Sc2Co [I4/mcm] | revPBE | cell volume per atom 19.1 Å3/atom [expt.: volume 19.04 Å³/atom (diffraction)]
BaPd(IO₃)₄ [P1, triclinic] | HSE06 | cell volume per atom 17.5 Å3/atom [expt.: volume 16.60 Å³/atom (293 K, diffraction)]
Heusler Co₂FeGe [Fm3̄m, cubic] | r2SCAN+rVV10 | cell volume per atom 11.5 Å3/atom
aluminum arsenide AlAs | r2SCAN | cell volume per atom 22.9 Å3/atom [expt.: volume 22.67 Å³/atom (diffraction)]
joegoldsteinite (MnCr₂S₄) | vdW-DF2 | cell volume per atom 19.5 Å3/atom [expt.: volume 18.45 Å³/atom (diffraction)]
PbBrF [P4/nmm, tetragonal] | BEEF-vdW | cell volume per atom 25.4 Å3/atom [expt.: volume 22.10 Å³/atom (diffraction)]
beta-Na₂S₂ | LDA | cell volume per atom 20.4 Å3/atom [expt.: Na2S2 (R-3m): volume 26.23 Å³/atom (diffraction)]
indium bromide InBr [Cmcm, orthorhombic] | PBEsol | cell volume per atom 30.2 Å3/atom [expt.: volume 32.67 Å³/atom (diffraction)]
Pd2Si [P-62m] | PBE+D3 | cell volume per atom 13.9 Å3/atom [expt.: volume 13.94 Å³/atom (diffraction)]
platinum selenide Pt₅Se₄ [P2₁/c, monoclinic] | PBE0 | cell volume per atom 18.5 Å3/atom [expt.: volume 18.35 Å³/atom (diffraction)]
LiLuF4 [I41/a] | revPBE+D3 | cell volume per atom 11.9 Å3/atom
AlN [F-43m] | OFR2 | cell volume per atom 10.5 Å3/atom [expt.: AlN (P63mc): volume 10.43 Å³/atom (diffraction)]
cadmium chloride CdCl₂ [R3̄m, rhombohedral] | PBEsol | cell volume per atom 26.3 Å3/atom [expt.: volume 24.94 Å³/atom (diffraction)]
Heusler Rh2MnGe [Fm-3m] | r2SCAN | cell volume per atom 13.8 Å3/atom
holmium manganese oxide HoMnO₃ [P6₃cm, hexagonal] | B3LYP | cell volume per atom 12.5 Å3/atom [expt.: volume 12.43 Å³/atom (diffraction)]
potassium indium selenide KInSe₂ [C2/c, monoclinic] | HSE06+D3 (remark: it relaxed far from the starting structure) | cell volume per atom 29.6 Å3/atom [expt.: volume 31.17 Å³/atom (diffraction)]